Calculated properties

HSE03 predicts that Li2MnF6 (P42/mnm) has a calculated electronic band gap of 4.74 eV. SCAN predicts that ScGaAlInO6 (R3) (ε = +1.5% along [0001], all other strain components zero) has a calculated electronic band gap of 3.87 eV. HSE06@PBE predicts that wurtzite ZnSe (P63mc) has a calculated electronic band gap of 2.43 eV. Experimentally, it has a band gap of 2.8 eV (wurtzite, 0 K, direct). rev-vdW-DF2 gives MoSO6 (Pmn21) (at 1 GPa) a calculated electronic band gap of 0.00 eV. DFT-LDA gives CaCeCuO4 (Aem2) (-0.5% equibiaxial strain in (001)) a calculated electronic band gap of 0.00 eV. DFT-LDA predicts that ordered In0.5Ga0.5S (P-6m2) has a calculated electronic band gap of 0.93 eV. PBE+D3(BJ) predicts that LiBiI4 (Imma) (-1% equibiaxial strain in (001)) has a calculated electronic band gap of 1.76 eV. HSE06@PBE gives MgO (Fm-3m) (+1.2% equibiaxial strain in (111)) a calculated electronic band gap of 5.97 eV. In experiments on unstrained MgO (Fm-3m), the band gap is 7.8 eV.